zinc-blende HgTe, (110)-oriented surface, 7.1 Å film / DFT (PBE) / IP 4.96 eV; vs measured: HgTe (F-43m): ionisation energy 5.5 eV (photoelectric threshold)
tetragonal BaSrHfZrO$_6$ (I$\bar{4}$) / BLYP / volume 15.0 Å3/atom
Sr₂RuSnO₆ (I4/m), gallium substitutional on ruthenium, 1 in 4 / hybrid DFT (HSE06) / total spin magnetic moment of the cell 7 μB / largest atomic spin magnetic moment 1.656 μB
monoclinic Y$_2$GaSc$_9$N$_{12}$ (C2/m) / DFT (PBE) (remark: doubtful: the gap is so narrow that the bands may be inverted) / direction-averaged hole mass m$_h$ (harmonic mean) 0.352 m_e
MgCd2SeTe2 (Cm), (010) surface, 11.2 Å film / HSE06@PBE / electron affinity (EA) 3.67 eV
SrPbHfTiO6 (Pmmm) / SevenNet-0+D3(BJ) (machine-learned potential) / heat of formation -2.94 eV atom⁻¹
thortveitite-type Y$_2$Si$_2$O$_7$, (110)-oriented surface, 10.7 Å film / DFT (PBEsol) / IP 6.39 eV
HfSiC$_2$, (11$\bar{2}$0) thin film, about 10 Å thick (on the ordered crystal's own axes), with Ti for the outermost Hf / DFT (PBEsol) / calculated E$_{gap}$ 0.55 eV
tetragonal Nb$_4$SiCN$_2$ (I4/mmm) / DFT (r2SCAN) / D(E) averaged from about 0.4 eV below to about 0.4 eV above E$_F$ 0.505 states/eV per atom
Z phase (NbCrN), (100)-oriented surface, 7.5 Å film / DFT (PBEsol) (remark: doubtful) / magnetic moment 0.20 Bohr magnetons per atom
2H-WSSe / LDA (VWN) / calculated lowest direct band-gap energy E$_{dir}$ 1.706 eV; vs measured: WSSe (alloy, P63/mmc): optical gap 1.77 eV (1 layer, micro-photoluminescence peak)
TaSe$_2$, substitutional yttrium on the tantalum site in a sheet, 25% Y / DFT (PBE) (remark: doubtful: the average over energy may be far from the value at the Fermi level itself, and can even change the other way) / D(E) averaged from about 0.4 eV below to about 0.4 eV above E$_F$ 0.455 states/eV per atom